Simulation summary

DFT-LDA gives tetragonal Ru3CoNi4 (P4/mmm, tetragonal) a mean density of states in a window of roughly ±0.2 eV centred on E_F of 1.521 states/eV per atom, a DOS spin polarization near E_F of -22.33 % and a maximum spin magnetic moment on a single atom of 1.662 Bohr magnetons.

DFT (r2SCAN) predicts that rhombohedral In2Al3AsSb4 (R3m, rhombohedral) has a lattice parameter a of 4.412 Å, a lattice parameter c of 53.95 Å, a theoretical density of 4.780 g cm⁻³ and a nearest-neighbor distance averaged over all atoms of 2.642 Å.

DFT (PBEsol) gives theta-Al2Cu (I4/mcm) a V/N of 14.5 Å³ per atom. Experimentally, Al2Cu (I4/mcm) has a volume of 14.96 Å³/atom (diffraction).

MS-B86bl gives trigonal NbV2Se4Te2 (P3m1, trigonal) (alternating spin-up and spin-down (11-20) planes) (remark: doubtful: it includes the strain energy of another functional's geometry) a relative energy vs. FM start of 118.6 meV per V atom.

rMS-RPBEl predicts that orthorhombic SnGeSe2 (Pmn21, orthorhombic) (remark: doubtful: it includes the strain energy of another functional's geometry) has an energy relative to the P21/c ordering of 3.224 meV per atom.

DFT (r2SCAN) gives monoclinic Co3PtNi2 (P2/m, monoclinic) a lattice parameter a of 4.444 Å, a lattice parameter b of 2.550 Å, a lattice parameter c of 6.180 Å, a theoretical density of 11.61 g cm⁻³, a nearest-neighbor distance averaged over all atoms of 2.455 Å and a cell angle beta (conventional cell) of 91.63 deg.

optB88-vdW gives antiperovskite Y3TlC (Pm-3m) a ΔE_f of -0.60 eV/atom.

OFR2 predicts that tetragonal W4Ni (I4/m, tetragonal) has a mean density of states in a window of roughly ±0.2 eV centred on E_F of 0.916 states/eV per atom.

rev-vdW-DF2 predicts that cubic TaSb (P213, cubic) has a V/N of 19.9 Å³ per atom.

SevenNet-0 (machine-learned potential) gives CuAlSe2 (R3m) a V/N of 22.4 Å³ per atom. Experiment gives CuAlSe2 (I-42d) a volume of 21.54 Å³/atom (diffraction).

DFT (r2SCAN) gives rhombohedral Cd2Hg5S7 (R3m, rhombohedral) a V/N of 26.0 Å³ per atom.

DFT (r2SCAN) predicts that tetragonal Sr6SnSiO2 (P4/mmm, tetragonal) (at the lattice parameters of Ca6SnSiO2) has a nearest-neighbor distance averaged over all atoms of 2.577 Å and a mean bond length between the Sr site and its 2 nearest neighbours of 2.384 Å.

hybrid DFT (HSE06) predicts that Y2Zr2Se3S3 (Pm) has a V/N of 25.6 Å³ per atom.

DFT (PBEsol) gives CoCr2Se4 (C2/m) a magnetic moment of 0.99 μ_B/atom.

DFT (PBEsol) gives tetragonal BaLa2MgS5 (I4/mcm, tetragonal) a V/N of 24.0 Å³ per atom.

MS1 predicts that tetragonal ScZrCoZn (P4mm, tetragonal) has a magnetic moment of 0.20 μ_B/atom.

hybrid DFT (HSE06) predicts that orthorhombic AgFeSnSe4 (Imma, orthorhombic) ((001) biaxial strain, ε_∥ = +2%, ε_⊥ = 0) has a magnetic moment of 0.14 μ_B/atom.

MGGAC gives monoclinic SnGeSi7C3 (Cm, monoclinic) (-1.5% equibiaxial strain in (001)) a mean density of states in a window of roughly ±0.4 eV centred on E_F of 0.143 states/eV per atom.

DFT (r2SCAN) gives rhombohedral In4Ga2AlP7 (R3m, rhombohedral) (+1% strain applied along the [1-100] axis) an electron effective mass m* of 0.13 mₑ.

r²SCAN+D3(BJ) predicts that monoclinic C22H12S2 (P21, monoclinic) has a lattice parameter a of 6.080 Å, a lattice parameter b of 7.569 Å, a lattice parameter c of 16.14 Å, a theoretical density of 1.525 g cm⁻³, a nearest-neighbor distance averaged over all atoms of 1.205 Å and a cell angle beta (conventional cell) of 93.46 deg. When C22H12S2 (P21) is measured, a = 6.187, b = 7.662, c = 16.21 Å (single crystal, 293 K, single-crystal X-ray diffraction, on the paper's own axes).

hybrid DFT (HSE06) gives orthorhombic Ca3GeO (Imma, orthorhombic) (+1.5% strain applied along the [010] axis) a theoretical bandgap energy of 0.55 eV. Experimentally, Ca3GeO (Imma) has an optical gap of 0.8 eV (from a Tauc plot for a direct gap, at room temperature, by diffuse reflectance, on a pressed powder).

DFT (PBEsol) gives hexagonal Mo2AlN (P63/mmc, hexagonal) (at the lattice parameters of Mo2CrN) a theoretical bandgap energy of 0.00 eV.

hybrid DFT (HSE06) predicts that Mg2AgBr5 (Cmcm) has a theoretical E_g^dir of 3.766 eV.

r²SCAN+rVV10 gives monoclinic C8H32B6CrO2 (P21/c, monoclinic) (remark: not the ground state; without LO-TO splitting) a highest optical phonon frequency at Γ of 3135 1/cm.

r²SCAN+D3(BJ) predicts that monoclinic SnH2F2 (C2/c, monoclinic) (remark: doubtful) has a V/N of 12.4 Å³ per atom.

MACE-MPA-0 (machine-learned potential) predicts that NiGa2 (P4/mmm) has a ΔE_f of -0.29 eV/atom.

evGW@r²SCAN predicts that InYAl2N4 (P3m1) (+1.5% biaxial strain in the (0001) plane) has a theoretical bandgap energy of 2.64 eV.

DFT (r2SCAN) gives monoclinic Li2NiBr5 (Cm, monoclinic) (-1.6% equibiaxial strain in (010)) a maximum spin magnetic moment on a single atom of 0.706 Bohr magnetons.

DFT (PBEsol) gives AgNi2IO6 (R3) (remark: not the ground state) a nearest-neighbor distance averaged over all atoms of 1.992 Å.

DFT-LDA gives orthorhombic Cs2KRbMg2Cd2Sb4 (Fmm2, orthorhombic) a theoretical E_g^dir of 0.261 eV.

SCAN predicts that tetragonal Ba3Ga2O6 (I4/mmm, tetragonal) has a harmonic mean of the directional hole effective masses of 1.202 mₑ.

DFT (PBEsol) gives tetragonal TiP (titanium phosphide) (I41md, tetragonal) a mean density of states in a window of roughly ±0.2 eV centred on E_F of 0.957 states/eV per atom, an average electron speed at the Fermi level of 1.822 10⁵ m/s, a DOS spin polarization near E_F of -3.59 % and a maximum spin magnetic moment on a single atom of 0.209 Bohr magnetons.